First-principles data

compound, symmetry, observed, functional, result
VMoCoAgZnSi, P1, -, DFT (r2SCAN), volume 13 Å3/atom
WN, "Pnma, orthorhombic", WN (P-6m2): bulk modulus = 383 GPa, DFT (r2SCAN), compression modulus 371 GPa
HfTi5Cr6Ge6, P-62m, -, DFT (r2SCAN), net magnetization 0.6 μB per atom
Sr3V2MoGe3, "Pmma, orthorhombic", -, DFT (r2SCAN), volume 24 Å3/atom
SrMn3O4, "P3121, trigonal", -, r2SCAN+U, formation energy -2.2 eV atom⁻¹
FeTiB2O6, "P-1, triclinic", -, r2SCAN+U, volume 10 Å3/atom
NiSc2O5, C2/m, -, hybrid DFT (HSE06), net magnetization 0.0 μB per atom
Sn5Te4, "C2, monoclinic", -, r2SCAN+rVV10, calculated density 6.38 g cm⁻³; ΔE vs. competing phases 13 meV atom⁻¹; cohesive energy E_c 3.28 eV atom⁻¹; DOS at the Fermi level 0.04 per eV per atom